Simulation summary

1. Rb2Li4UO6 (space group P-3m1): GAM formation enthalpy -1.87 eV/atom
2. Al3AsSb2 (space group No. 8): HSE06 (remark: doubtful: it includes the strain energy of another functional's geometry) formation enthalpy -0.05 eV/atom
3. FeAu9Cu2 (space group No. 123): SOGGA (remark: doubtful: it includes the strain energy of another functional's geometry) formation enthalpy 0.04 eV/atom
4. Ti3Nb3Au2 (space group No. 155): PBEsol formation enthalpy -0.31 eV/atom
5. CsGeN (space group No. 129): r2SCAN+SOC formation enthalpy 0.10 eV/atom
6. CaAuGa (space group No. 62): PBEsol formation enthalpy -0.74 eV/atom
7. TiPtTe4 (space group No. 10): r2SCAN+D3(BJ) formation enthalpy -0.53 eV/atom
8. U3Si (space group I4/mmm): HSE06 formation enthalpy -0.28 eV/atom [experiment: U3Si (I4/mcm): formation enthalpy = -22 kcal/mol (298 K)]
9. Co5Cu (space group P-6m2): GAM (remark: doubtful: it includes the strain energy of another functional's geometry) formation enthalpy 0.09 eV/atom
10. CoPt (space group No. 164): SCAN (remark: doubtful: it includes the strain energy of another functional's geometry) formation enthalpy -0.13 eV/atom [experiment: CoPt (P4/mmm): formation enthalpy = -25 kJ/mol (thermochemical compilation)]
11. SrVNiAs2 (space group No. 119): MACE-MPA-0 (machine-learned potential) formation enthalpy -0.70 eV/atom
12. Hg3Cd5S7Se (space group P3m1): BEEF-vdW (remark: doubtful: it includes the strain energy of another functional's geometry) formation enthalpy -0.43 eV/atom
13. CsLi2Cl3 (space group P-4m2): r2SCAN formation enthalpy -2.11 eV/atom
14. Cu4InGaAl2S8 (space group Amm2): PBEsol formation enthalpy -0.69 eV/atom
15. Ni9AlSn2 (space group No. 123): N12 formation enthalpy -0.37 eV/atom
16. ordered Hf0.5Ti0.5S2 (space group No. 12): PBEsol (remark: doubtful: it includes the strain energy of another functional's geometry) formation enthalpy -1.46 eV/atom
17. HfTiN2H2 (space group No. 99): HSE06 (remark: doubtful: it includes the strain energy of another functional's geometry) formation enthalpy -0.90 eV/atom
18. ScAg5As (space group P4/mmm): HSE06 formation enthalpy 0.03 eV/atom
19. TiSn3S4Se4 (space group No. 6): rev-vdW-DF2 formation enthalpy -0.60 eV/atom
20. LaFeGa5 (space group No. 123): r2SCAN (remark: not the ground state; doubtful: it includes the strain energy of another functional's geometry) formation enthalpy -0.29 eV/atom
21. BaB2HfO6 (space group No. 148): PBEsol formation enthalpy -3.07 eV/atom
22. BaSr3Zr4O12 (space group No. 111): SevenNet-l3i5 (machine-learned potential) formation enthalpy -3.23 eV/atom
23. MoSn3S6Se2 (space group No. 12): r2SCAN formation enthalpy -0.43 eV/atom
24. Ga2Al4As3N3 (space group No. 156): HSE06 (remark: doubtful: it includes the strain energy of another functional's geometry) formation enthalpy -0.51 eV/atom